According to GGA-PBEsol, Ba2CuO6Te (space group I4/m) (same cell size and shape as Sr2CuTeO6) has a bulk modulus B$_{0}$ of 141 GPa.
At the r²SCAN level, monoclinic CaBAs (space group C2/m) (-2.4% equibiaxial strain in (001)) shows a longest As–X distance (X = first-shell neighbor) of 2.767 Å and a relative change in the (001) interplanar spacing of 3.403 %.
At the r²SCAN level, orthorhombic InScN$_{2}$ (space group Pmn2$_{1}$) shows a cell volume per atom of 15.0 Å3/atom.
At the PW91 level, Pb2HfTiO6 (space group P4mm) shows a harmonic mean of the directional hole effective masses of 0.514 m₀.
According to GGA-PBEsol, tetragonal IrRuGeSi (space group P4mm) has a ΔE$_{f}$ of -0.36 eV per atom.
According to GGA-PBE, low cristobalite (silica) (remark: doubtful: it includes the strain energy of another functional's geometry) has a ΔE$_{f}$ of -2.81 eV per atom. In the lab, it shows a formation enthalpy of -908.3 kJ/mol (298 K).
At the GGA-PBE level, hexagonal BiPb (space group P$\bar{6}$m2) shows a density of states within about 0.2 eV of the Fermi energy of 0.587 states/eV per atom, an avg. Fermi velocity v$_{F}$ of 10.91 10⁵ m/s and a total energy with respect to the C2/m structure of -46.72 meV atom⁻¹.
At the r²SCAN level, MgZnHgTe3 (space group Imm2) shows a lattice constant a of 4.505 Å, a unit cell dimension b of 4.521 Å, a length of lattice vector c of 19.17 Å, a mass density of 5.727 g/cm³, an average nearest-neighbor distance of 2.736 Å and a shortest center-to-vertex distance in the Hg coordination polyhedron of 2.827 Å.
At the GGA-PBE level, ScSbO4 (space group Cmmm) (+1.8% shear strain between [001] and [010]) (remark: doubtful: the differences between the cells may be largely numerical noise or rounding) shows a harmonic mean of the directional hole effective masses of 1.748 m₀.
At the r²SCAN level, hexagonal InAg$_{2}$Au (space group P$\bar{6}$m2) (remark: doubtful) shows an avg. Fermi velocity v$_{F}$ of 11.22 10⁵ m/s.
At the GGA-PBEsol level, hexagonal LiAl (space group P$\bar{6}$m2) (in the unit cell of AlZn) shows a lowest q = 0 optical phonon frequency ν$_{opt}$ (minus sign if imaginary) of 213.4 1/cm.
At the PET-OMat-S+D3(BJ) (machine-learned potential) level, hexagonal WMoS$_{4}$ (space group P$\bar{6}$m2) (-1% equibiaxial strain in (0001)) (remark: without LO-TO splitting) shows a highest optical phonon frequency at Γ of 464 1/cm.
According to PET-OMat-S (machine-learned potential), hexagonal Ga$_{2}$InSb$_{3}$ (space group P6$_{3}$mc) (remark: without LO-TO splitting) has a highest optical phonon frequency at Γ of 203 1/cm.
According to PET-MAD-S 1.6 (machine-learned potential), monoclinic In$_{6}$As$_{5}$Sb (space group Pm) ([010]–[100] shear strain: +1.5%) has a strain energy of 0.517 meV atom⁻¹ and a τ of 0.384 GPa.
According to PET-OMAD-S (machine-learned potential), ZrTi4N5 (space group Immm) (+2% biaxial strain in the (001) plane) has a strain energy of 11.27 meV atom⁻¹ and a mean in-plane normal stress in the tension-positive convention of 8.978 GPa.
According to GGA-PBE, bcc tantalum (at 2 GPa) has a cell volume per atom of 18.1 Å3/atom. In the lab, Ta (Im-3m) at ambient pressure shows a volume of 18.01 Å³/atom (diffraction).
According to GGA-PBEsol, rock-salt ZrN (space group Fm-3m) (+2% uniaxial strain along [001]) has a mass density of 7.312 g/cm³, an average nearest-neighbor distance of 2.269 Å, a shortest center-to-vertex distance in the Zr coordination polyhedron of 2.269 Å, a longest Zr–X distance (X = first-shell neighbor) of 2.321 Å and an average lateral strain of -0.311 %. Measurements on unstrained ZrN (Fm-3m) find a density of 7.37 g/cm³.
At the GGA-PBEsol level, trigonal Na$_{6}$S$_{5}$O (space group P31m) (-1% equibiaxial strain in (0001)) shows a lattice constant a of 7.356 Å, a length of lattice vector c of 5.225 Å, a mass density of 2.131 g/cm³, an average nearest-neighbor distance of 2.260 Å, a shortest center-to-vertex distance in the O coordination polyhedron of 1.713 Å and a longest O–X distance (X = first-shell neighbor) of 1.713 Å.
According to GGA-PBE, monoclinic Sn$_{2}$Cu$_{2}$AgPd$_{3}$ (space group Pm) (+1.6% equibiaxial strain in (001)) has a density of states within about 0.2 eV of the Fermi energy of 0.396 states/eV per atom, a strain energy of 3.485 meV atom⁻¹ and a mean in-plane normal stress in the tension-positive convention of 2.139 GPa.
According to HSE, trigonal Al$_{2}$GaP$_{3}$ (space group P3m1) has a calculated band gap E$_{g}$ of 2.19 eV.
According to r²SCAN, trigonal Al$_{5}$Ga$_{3}$As$_{8}$ (space group P3m1) (+1.2% equibiaxial strain in (11$\bar{2}$0)) has a harmonic mean of the directional hole effective masses of 0.231 m₀, a strain energy of 3.212 meV atom⁻¹ and a mean in-plane normal stress in the tension-positive convention of 1.895 GPa.
According to DFT-LDA, W2SeTe3 (space group P3m1) has a cell volume per atom of 22.7 Å3/atom.
According to SevenNet-l3i5 (machine-learned potential), monoclinic Al$_{6}$NbTi (space group C2/m) (at 8 GPa) has a cell volume per atom of 15.1 Å3/atom.
At the optB86b-vdW level, AuGa3 (space group Amm2) shows a density of states within about 0.2 eV of the Fermi energy of 0.362 states/eV per atom and an avg. Fermi velocity v$_{F}$ of 10.34 10⁵ m/s.